DFT results

| Compound | Space group | Case | observed | Method | Remark | Mean atomic volume [Å3/atom] |
|---|---|---|---|---|---|---|
| Ni2ScP2 | P-3m1, #164 | - | - | vdW-DF-C09 | - | 14.2 |
| HfZr5Al3N3 | Cm | - | - | r²SCAN | - | 16.3 |
| PdGeS4 | P-1, #2 | - | - | HSE06+D3(BJ) | - | 18.1 |
| Nb4CSb2P | P-3m1, #164 | - | - | HSE06 | - | 17.1 |
| In4GaAsSb4 | R3m | - | - | r²SCAN | - | 32.6 |
| In5PBi2Sb2 | R3m, #160 | - | - | MACE-MPA-0 (machine-learned potential) | - | 35.2 |
| In5GaP5As | P3m1 | -1% biaxial strain in the (11-20) plane | - | PET-OMat-S (machine-learned potential) | - | 25.7 |
| TlPt3 | Pm-3m, #221 | - | - | HSE06 | - | 16.6 |
| Pb4HgS3Se2 | I4mm | - | - | LDA | - | 24.6 |
| Fe5Ni | P4/mmm | -1.5% uniaxial strain along [001] | - | PET-OMat-S (machine-learned potential) | not the ground state | 11.5 |
| Al4W3VNb4 | P2/m, #10 | - | - | MACE-MPA-0 (machine-learned potential) | - | 16.5 |
| NbBiO4 | C2/c, #15 | (001) plane strained biaxially by -1% | unstrained NbBiO4 (P-1): volume = 13.55 Å³/atom (diffraction) | r²SCAN | - | 13.0 |
| V4SnO2Se | P-6m2 | - | - | r²SCAN | - | 13.1 |
| TiZrZnMgN4 | P2/m, #10 | - | - | PET-MAD-S 1.6 (machine-learned potential) | - | 10.6 |
| AlInScN3 | P3m1, #156 | uniaxial strain ε = -0.75% along [1-100] | - | PET-MAD-S 1.6 (machine-learned potential) | - | 10.6 |
| Al3ScInN5 | R3m, #160 | uniaxial strain ε = +2.4% along [0001] | - | HSE06 | - | 12.3 |
| zincblende AlAs | - | uniaxial strain ε = -3% along [110] | unstrained AlAs (F-43m): volume = 22.67 Å³/atom (diffraction) | optB88-vdW | - | 23.1 |
| Pb4CaSe5 | I4/m, #87 | - | - | r²SCAN+rVV10+SOC | - | 28.3 |
| ZrTa3Si2 | Fmm2 | - | - | PBEsol | - | 16.5 |
| Sn3Cd3S2Se4 | P-3m1, #164 | - | - | r²SCAN | - | 24.1 |
| ordered ZnS0.5Se0.5 | P-4m2, #115 | - | - | r²SCAN | - | 21.1 |
| Zn5Mg3S5Te3 | P3m1, #156 | - | - | r²SCAN | - | 24.2 |
| MgSrO2 | P4/mmm, #123 | - | - | HSE06 | - | 13.9 |
| CuNb | Cmcm, #63 | - | - | MACE-MPA-0 (machine-learned potential) | - | 15.2 |
| Sc3YO8 | Cm, #8 | (010) plane strained biaxially by +0.8% | - | PBEsol | - | 11.0 |
| MgZn3S4 | Amm2 | - | - | PET-OMat-S (machine-learned potential) | - | 21.9 |
| Y4CuZn2Al | R-3m | - | - | r²SCAN+D3(BJ) | - | 22.0 |
| Ga2MgSiAs4 | I-42m, #121 | - | - | PBEsol | - | 23.0 |
| hcp Cd | P63/mmc, #194 | 6 GPa | Cd (P63/mmc) at ambient pressure: volume = 21.59 Å³/atom (diffraction) | PET-OMat-S (machine-learned potential) | - | 20.3 |
| NaReCl6 | R-3 | - | - | r²SCAN+D3(BJ)-ATM | - | 26.0 |
| hexagonal CrSi2 | - | - | volume = 12.02 Å³/atom (diffraction) | r²SCAN | - | 11.6 |
| ordered LaP0.5Sb0.5 | P4/mmm, #123 | - | - | r²SCAN+rVV10 | - | 31.4 |